Computed values

According to HSE06+D3(BJ), Hf2ZrSnSe8 (#156) has a volume per atom of 24.0 Å³ per atom. At the hybrid DFT (HSE06) level, La2Zn2Al4SiGe (#38) shows a volume per atom of 19.8 Å³ per atom. According to PET-OMat-S (machine-learned potential), InGaZnO4 (indium gallium zinc oxide) (#160) (+2% biaxial strain in the (0001) plane) has a volume per atom of 12.4 Å³ per atom. According to DFT (PBEsol), thortveitite (scandium pyrosilicate) (-0.5% uniaxial strain along [001]) has a volume per atom of 11.4 Å³ per atom. In experiments on unstrained Sc2Si2O7 (C2/m), the volume is 11.47 Å³/atom (diffraction).